formula	space group	case	theory	remark	result	observed
titanium rhenium selenide (TiReSe4)	P-6m2	-	PBE+D3(BJ)	-	magnetic moment 0.07 μ_B/atom	-
ZrGeSi	F222	-	PET-OMat-S (machine-learned potential)	-	mean atomic volume 17.6 Å^3/atom	-
zinc blende GaN	F-43m	-1.2% (001) biaxial strain	PBE+D3(BJ)-ATM	without LO-TO splitting	ω_max(Γ) 545 cm^-1	unstrained GaN (F-43m): highest zone-centre phonon 552 cm⁻¹
yttrium niobium oxide (YNbO4)	P21/c	uniaxial strain ε = +1.2% along [001]	revPBE	doubtful: the differences between the cells may be largely numerical noise or rounding	electron effective mass m* 0.70 m_0	-
L12 Ni3Ge	-	with the lattice vectors of Ni3Si	PBE	-	mean NN distance 2.479 Å; mean bond length between the Ge site and its 12 nearest neighbours 2.479 Å	-
ZrPtS4	P3m1	-	PBE+D3(BJ)	-	crystal density 5.635 g/cm³; mean NN distance 2.472 Å; lattice constant a 3.588 Å; c-axis length 10.96 Å; mean bond length between the Zr site and its 6 nearest neighbours 2.548 Å	-
Au2In6Pb	P-3m1	-	SevenNet-0 (machine-learned potential)	-	formation energy per atom -0.14 eV atom⁻¹	-
iron silicide (FeSi)	P6/mmm	-	PW91	-	DOS within ~0.2 eV of EF 0.709 states/eV per atom; spin polarisation of the electronic states near the Fermi level -61.64 %; largest on-site spin moment 1.210 μB	-
Ag3Cu2NiSn2 intermetallic	Pm	-	PET-OMat-S (machine-learned potential)	-	bulk modulus 87 GPa	-
RbBi2	Fd-3m	+2% biaxial strain in the (001) plane, other dimensions held	PET-OMat-S (machine-learned potential)	-	ΔE vs. the undeformed cell 6.460 meV atom⁻¹; mean biaxial stress (tension positive) 1.286 GPa	-
hexagonal NiS	-	under biaxial strain of +2% in the (0001) plane, other dimensions fixed	PBEsol	without LO-TO splitting	ω_max(Γ) 272 cm^-1	unstrained NiS (R3m): highest zone-centre phonon 370 cm⁻¹ (Raman)
ScPtZn intermetallic	Cmcm	-	PBEsol	-	mean atomic volume 16.7 Å^3/atom	-